Ag(NO2)2 (C2/m, #12)
functional: HSE
theoretical bandgap energy: 0.69 eV

ordered Zr2.5Ti0.5O (C2, #5)
functional: r²SCAN
mass density: 6.44 g/cm3
signed distance to the hull of all other phases (positive above): 40 meV per atom
atomisation energy per atom: 6.34 eV/atom
DOS at the Fermi level: 0.37 per eV per atom

LuZrTaO6 (Pmn21, #31)
functional: r²SCAN
mass density: 8.66 g/cm3
signed distance to the hull of all other phases (positive above): 83 meV per atom
atomisation energy per atom: 7.41 eV/atom

La2TcO4 (I4/mmm, #139), element: O
functional: the filling of voids (a learned potential's choice of filling)
number of O atoms inserted per formula unit: 2

CaMgTe2 (I-42d)
functional: r2SCAN+rVV10
theoretical minimum direct energy gap: 3.07 eV

CePd2As2 (P4/nmm)
functional: GGA-PBE
mass density: 8.53 g/cm3
signed distance to the hull of all other phases (positive above): 9 meV per atom
atomisation energy per atom: 4.39 eV/atom
DOS at the Fermi level: 1.30 per eV per atom

Mn2Fe6O11 (P1, #1)
functional: r2SCAN+U
mass density: 5.02 g/cm3
signed distance to the hull of all other phases (positive above): 110 meV per atom

Cu2CdSnTe4 (Pmn21, #31)
functional: r2SCAN+rVV10
mass density: 6.07 g/cm3
signed distance to the hull of all other phases (positive above): 19 meV per atom
atomisation energy per atom: 3.12 eV/atom
experiment: Cu2CdSnTe4 (tetragonal, I-42m): density = 6.1318 g/cm³ (calculated from lattice parameters, X-ray diffraction)

NpAsSe (P21/m, #11)
functional: r²SCAN
theoretical bandgap energy: 0.00 eV

K4Ag3O4 (C2/m)
functional: r²SCAN
mass density: 4.02 g/cm3
atomisation energy per atom: 2.93 eV/atom

sodium sulphide (Na2S) (I41/acd, #142)
functional: r²SCAN
mass density: 1.98 g/cm3
atomisation energy per atom: 2.89 eV/atom
experiment: Na2S (Fm-3m): density = 1.856 g/cm³ (293 K), cohesive energy = 2.94 eV per atom (heats of formation)

ordered K0.5Na0.5Br (R-3m, #166)
functional: r2SCAN+rVV10
mass density: 3.06 g/cm3
signed distance to the hull of all other phases (positive above): 13 meV per atom
atomisation energy per atom: 3.13 eV/atom

defect chalcopyrite CdGa2Te4 (I-4)
functional: r2SCAN+rVV10
cell volume per atom: 31.9 A^3/atom
experiment: volume = 31.32 Å³/atom (diffraction)

Ac2AgO4 (I4/mmm, #139)
functional: r²SCAN
mass density: 8.94 g/cm3
signed distance to the hull of all other phases (positive above): -32 meV per atom
atomisation energy per atom: 5.75 eV/atom
DOS at the Fermi level: 0.08 per eV per atom

NaAs (P21/c)
functional: HSEsol
formation enthalpy: -0.45 eV/atom
experiment: NaAs (P212121): formation enthalpy = -96.2 kJ/mol (single crystal, 298.15 K)

barium metasilicate (BaSiO3) (P212121, #19)
functional: GGA-PBE
mass density: 4.28 g/cm3
atomisation energy per atom: 6.13 eV/atom
experiment: density = 4.399 g/cm³ (orthorhombic, 298 K)